Simulation summary

## rhombohedral V2Zr2C3 in R3m
PET-OMAD-S (machine-learned potential) results
bulk modulus B_0: 183 GPa

## kyanite (Al2SiO5) in P-1
r²SCAN results
calculated minimum direct band gap: 6.751 eV
experimental value: band gap = 9.4 eV (kyanite, 300 K, normal-incidence specular reflectance)

## monoclinic Ge2Sn3C3 in Pm
GGA-PBEsol results
V/N: 18 Å3/atom

## rhombohedral CdSe in R-3m
PBEsol+D3 results
conduction-band effective mass: 0.06 m₀
experimental value: CdSe (phase not stated): electron mass = 0.13 m_e (4 K)

## hexagonal BiAu in P63/mmc
optB88-vdW results
bulk modulus B_0: 74 GPa

## moncheite (PtTe2), (0001) biaxial strain, ε = -2%
r²SCAN results
cell parameter a: 3.966 Å
mean nearest-neighbour distance: 2.686 Å
shortest bond length from Te to its first coordination sphere: 2.686 Å
d_max from Te to its first coordination shell: 2.686 Å
experimental value: unstrained PtTe2 (Cd(OH)2 type, P-3m1): a = 4.026, c = 5.221 Å (293 K, X-ray powder diffraction)

## cubic InIrZrMg in F-43m
LDA results
ΔH_f: -0.5 eV/atom

## monoclinic MnPdCo4 in Cm
GGA-PBEsol results
remark: doubtful
magnetization M: 0.6 Bohr magnetons per atom

## rhombohedral InLuSe2 in R3m
PET-OMAD-S (machine-learned potential) results
G_H: 20.69 GPa
VRH Young's modulus: 52.93 GPa
elastic modulus C11: 58.52 GPa
elastic modulus C12: 23.94 GPa
elastic modulus C13: 27.79 GPa
elastic modulus C33: 92.95 GPa

## orthorhombic VPSiO in Pmc21
vdW-DF2 results
remark: not the ground state
magnetization M: 0.1 Bohr magnetons per atom

## monoclinic GaIn3S4 in Cm, (100) biaxial strain, ε = +2%
r2SCAN+D3(BJ) results
V/N: 26 Å3/atom

## N-Nb2O5, (001) biaxial strain, ε = -1.2%
r2SCAN+rVV10 results
V/N: 14 Å3/atom
experimental value: unstrained Nb2O5 (C2/c): volume = 11.91 Å³/atom (diffraction)

## tetragonal CrIn2O6 in I-42m
r²SCAN results
conduction-band effective mass: 1.16 m₀

## EuMnAlIn2 in P4/mmm
r²SCAN results
density of states within about 0.2 eV of the Fermi energy: 0.975 states/eV per atom
spin polarisation of the electronic states near the Fermi level: 66.31 %
largest local magnetic moment (spin contribution): 6.520 μB

## monoclinic CoRh5 in P2/m, uud state
GGA-PBEsol results
largest local magnetic moment (spin contribution): 1.576 μB
E − E(parallel-spin start): 3.412 meV per Co atom
density of states within about 0.4 eV of the Fermi energy: 1.440 states/eV per atom
spin polarisation of the electronic states near the Fermi level: 0.86 %

## monoclinic Pt6Hf4CdMg3 in Pm
PET-OMat-S (machine-learned potential) results
ΔH_f: -0.8 eV/atom

## trigonal W2MoTa3C3 in P3m1
r²SCAN results
density of states within about 0.2 eV of the Fermi energy: 0.309 states/eV per atom
G_H: 162.1 GPa
VRH Young's modulus: 410.7 GPa
elastic modulus C11: 517.8 GPa
elastic modulus C12: 164.7 GPa
elastic modulus C13: 186.1 GPa

## hexagonal GeSb4Te7, strained +2.25% in shear between [11-20] and [1-100]
HSE results
calculated VBM–CBM gap: 0.5 eV
experimental value: GeSb4Te7 (amorphous): optical gap = 0.5 eV (film, optical transmission)

## trigonal SnCd3Pb2S6 in P3m1
r²SCAN results
ΔH_f: -0.6 eV/atom

## TiPt2S6 in R-3
HSE06+D3 results
conduction-band effective mass: 1.35 m₀

## monoclinic Nb6Al2MgC3 in Cm, ordered Cm structure with 33% unlike-atom pairs
GGA-PBEsol results
ΔH_f: -0.5 eV/atom

## tetragonal Ta2La3N5O2 in I4/mmm
MACE-MPA-0 (machine-learned potential) results
elastic modulus C44: 71.03 GPa
Poisson's ratio (Hill): 0.301
longitudinal acoustic velocity (polycrystalline average): 5.900 km s⁻¹
isotropic aggregate V_S: 3.150 km s⁻¹
θ_D from elastic constants: 430.4 K

## orthorhombic Cu2GeSTe2 in Imm2, strained +0.75% in shear between [100] and [010]
PET-OMat-S (machine-learned potential) results
energy relative to the unstrained structure: 0.109 meV/atom
shear stress τ: 0.133 GPa

## cubic SnSr3S in Pm-3m
GGA-PBEsol results
V/N: 35 Å3/atom

## monoclinic GeBiTe3 in P21/m
HSE results
remark: doubtful: it includes the strain energy of another functional's geometry
ΔH_f: -0.1 eV/atom

## Cu3AgIn5 in I-4m2
GGA-PBEsol results
ΔH_f: 0.0 eV/atom

## TiMnTe4 in P-3m1, +3% biaxial strain in the (0001) plane
HSE12s results
largest local magnetic moment (spin contribution): 4.150 μB

## tetragonal In4Ta2Sc in I4/mmm
PET-MAD-S 1.6 (machine-learned potential) results
elastic modulus C44: 48.51 GPa
Poisson's ratio (Hill): 0.275
longitudinal acoustic velocity (polycrystalline average): 4.311 km s⁻¹
isotropic aggregate V_S: 2.402 km s⁻¹
θ_D from elastic constants: 288.8 K

## LaCoPtSi2 in P4/nmm, on the lattice of LaIrPtSi2
r2SCAN+rVV10 results
magnetization M: 0.1 Bohr magnetons per atom

## monoclinic Al4Te3O3 in Cm
HSE results
calculated VBM–CBM gap: 2.4 eV

## Ba2Cu2ZnO2S2 in I4/mmm
HLE17 results
conduction-band effective mass: 0.27 m₀

## C2H7N3O2 in P-1, at 2 GPa
rev-vdW-DF2 results
harmonic mean of the directional hole effective masses: 3.053 m₀